{"formula": "rhombohedral potassium niobate", "xc": "PBEsol", "V/N [Å3/atom]": 12.8, "measured": "KNbO3 (P4mm): volume 12.98 Å³/atom (diffraction)"}
{"formula": "La2Zn2PSbO2", "sg": "P4mm", "xc": "GAM", "remark": "without LO-TO splitting", "ω_max(Γ) [cm-1]": 389}
{"formula": "Ti2CuAg3", "sg": "P-6m2", "xc": "SCAN", "remark": "doubtful: it includes the strain energy of another functional's geometry", "ΔEf [eV/atom]": 0.04}
{"formula": "CdHgZn₄S₂Te₄", "sg": "C222, no. 21", "xc": "Stillinger-Weber (force field)", "GH [GPa]": 23.05, "Hill-averaged Young's modulus [GPa]": 61.76, "highest Gamma-point phonon wavenumber of the calculated cell [cm-1]": 407.9, "ΔH_mix relative to CdZn₂STe₂ (I4̄m2) and HgZn₂STe₂ (I4̄m2) [meV atom⁻¹]": 0.115, "VRH Poisson's ratio": 0.339, "longitudinal sound speed in the polycrystalline material [km/s]": 4.005}